Simulation summary

formula  space group  case  theory  remark  result  expt.
tetragonal Ag2AlTi  P4/mmm, No. 123  -  PBEsol  -  volume 16.2 Å³/atom  -
hcp Al  P63/mmc, No. 194  -  PBEsol  -  electronic DOS in a window of about ±0.2 eV centered on the Fermi energy 0.428 states/eV per atom; mean Fermi speed 14.69 10⁵ m/s; shear modulus (VRH average) 23.29 GPa; Young's modulus (Voigt–Reuss–Hill average) 63.65 GPa; elastic stiffness constant C11 122.0 GPa; elastic stiffness constant C12 61.52 GPa  Al (Fm-3m): shear modulus = 25 GPa, Young's modulus = 71 GPa (350 K)
La2Pd6In  P-3m1  -  HSE06  -  elastic stiffness constant C44 22.48 GPa; ν_H 0.352; longitudinal acoustic velocity (polycrystalline average) 3.872 km s⁻¹; transverse wave speed c_T in a polycrystalline solid 1.848 km s⁻¹; θ_D from elastic constants 227.3 K  -
tetragonal Nb2Ru3  I4/mmm, No. 139  -  PBEsol  -  electronic DOS in a window of about ±0.2 eV centered on the Fermi energy 0.780 states/eV per atom  -
rhombohedral Cu3KP2Rb2  R-3m, No. 166  -  HSE06  -  mass per unit volume 3.726 g/cc; average nearest-neighbor distance 2.724 Å; lattice constant a 5.956 Å; c 20.13 Å; mean bond length between the P site and its 3 nearest neighbours 2.250 Å  -
trigonal S5SnTeV2  P3m1, No. 156  using the SnMo2S5Te cell parameters  HSE06+D3(BJ)  -  electronic DOS in a window of about ±0.2 eV centered on the Fermi energy 0.045 states/eV per atom; DOS spin polarization near E_F 72.89 %; maximum local spin moment 1.349 Bohr magnetons  -
tetragonal MnSn2TiY  I-4m2, No. 119  -  r2SCAN  doubtful  electronic DOS in a window of about ±0.2 eV centered on the Fermi energy 0.647 states/eV per atom; DOS spin polarization near E_F -11.66 %; maximum local spin moment 3.706 Bohr magnetons  -
trigonal Ba3FeO9Ta2  P-3m1, No. 164  (0001) biaxial strain, ε = +1.5%  r2SCAN+rVV10  -  volume 13.8 Å³/atom  -
tetragonal AsOS  I4/mmm, No. 139  -  LDA  without LO-TO splitting  highest Γ-point phonon frequency 515 cm-1  -
orthorhombic Ag2S3  Fdd2, No. 43  -  LDA  doubtful: it relaxed to a cell whose proportions differ from the given one's by over 8%  theoretical smallest direct gap 0.623 eV  -
orthorhombic Al5LaNi2  Immm, No. 71  -  PBEsol  -  formation energy per atom -0.61 eV atom⁻¹  -
orthorhombic B4UW  Cmmm, No. 65  -  r2SCAN  -  electronic DOS in a window of about ±0.4 eV centered on the Fermi energy 0.485 states/eV per atom; DOS spin polarization near E_F 28.16 %; maximum local spin moment 1.564 Bohr magnetons  -
tetragonal CoMn7  I4/mmm, No. 139  -  PBEsol  -  total magnetic moment per atom 0.04 μ_B/atom  -
cubic HgLiPtV  F-43m, No. 216  -  LDA  -  hole effective mass m_h* harmonically averaged over directions 0.241 m0; shear modulus (VRH average) 36.90 GPa; Young's modulus (Voigt–Reuss–Hill average) 102.8 GPa; elastic stiffness constant C11 179.5 GPa; elastic stiffness constant C12 152.1 GPa  -
orthorhombic CoNi2Ru  Imm2, No. 44  -  PBEsol  -  formation energy per atom 0.13 eV atom⁻¹  -
tetragonal ClEuF  P4/nmm, No. 129  -  r2SCAN  -  volume 19.3 Å³/atom  -
hexagonal MgSeSnTe  P63mc, No. 186  using the CdSnSeTe cell parameters  LC-ωPBE  -  theoretical smallest direct gap 5.699 eV  -
CrNi5C2N2  Cm  at 6 GPa  r2SCAN  -  electronic DOS in a window of about ±0.2 eV centered on the Fermi energy 0.540 states/eV per atom  -
trigonal PdPt3Y2Zn2  P3m1, No. 156  -  PBEsol  -  elastic stiffness constant C33 196.0 GPa; elastic stiffness constant C44 46.40 GPa; ν_H 0.342; longitudinal acoustic velocity (polycrystalline average) 4.145 km s⁻¹; transverse wave speed c_T in a polycrystalline solid 2.030 km s⁻¹; θ_D from elastic constants 258.5 K  -
orthorhombic Cu3Ta13  Amm2, No. 38  -  HSE06  -  formation energy per atom 0.11 eV atom⁻¹  -
trigonal Ni3Pb4Pt2  P3m1, No. 156  (0001) biaxial strain, ε = -2.25%  PBEsol  -  electronic DOS in a window of about ±0.2 eV centered on the Fermi energy 0.524 states/eV per atom; strain energy E_s 13.21 meV per atom; average of the two in-plane principal stresses (tension taken as positive) -5.095 GPa  -
tetragonal CoCu5Ni2  I4/mmm, No. 139  -  LDA (VWN)  -  theoretical E_g 0.00 eV  -
tetragonal SSe3Sn5Te  I4mm, No. 107  -  HSE03  doubtful: the gap is so narrow that the bands may be crossed or inverted  theoretical E_g 0.10 eV  -
cubic Pt7Zr  Fm-3m, No. 225  -  PBEsol  -  electronic DOS in a window of about ±0.2 eV centered on the Fermi energy 1.000 states/eV per atom  -
alpha-cristobalite O2Si  -  -  r2SCAN  -  effective mass of electrons 0.53 m0  O2Si (amorphous): electron mass = 0.5 m_e (film, tunnelling effective mass, thermally grown thin oxide, Fowler-Nordheim tunnelling)
rhombohedral BaClSbSr  R3m, No. 160  -  rev-vdW-DF2  -  bulk modulus B 24 GPa  -
orthorhombic AgMoRu5W  Amm2, No. 38  (001) biaxial strain, ε = +2.4%  r2SCAN  -  strain energy E_s 25.30 meV per atom; average of the two in-plane principal stresses (tension taken as positive) 11.63 GPa  -
monoclinic CKN  Cc, No. 9  -  DD-PBE0  -  photon energy at which the absorption coefficient reaches 10 μm⁻¹ 10.74 eV; power reflection coefficient at 589 nm 2.931 %; index of refraction at 589 nm 1.413; k (589 nm) 0.000; index of refraction at 193 nm 1.481; k (193 nm) 0.000  CKN (cubic, Fm-3m): refractive index = 1.41 (at 589 nm)
tetragonal GaIn3P4  I-42m, No. 121  using the In3GaAs4 cell parameters  PBEsol  doubtful: the gap is so narrow that the bands may be crossed or inverted  theoretical E_g 0.14 eV  In0.75Ga0.25P (P63mc): band gap = 1.6 eV (nanostructure, 10 K, photoluminescence assigned to band-to-band emission)
CsCl-type InPd  -  -  SCAN  -  electronic DOS in a window of about ±0.2 eV centered on the Fermi energy 0.309 states/eV per atom; mean Fermi speed 11.15 10⁵ m/s  -
triclinic Cu2SSe3ZnZr  P1, No. 1  -  mBJ  -  effective mass of electrons 0.71 m0  -
cubic FeMn  Pm-3m, No. 221  -  PBEsol  -  lattice constant a 2.772 Å; mass per unit volume 8.636 g/cc; average nearest-neighbor distance 2.401 Å  -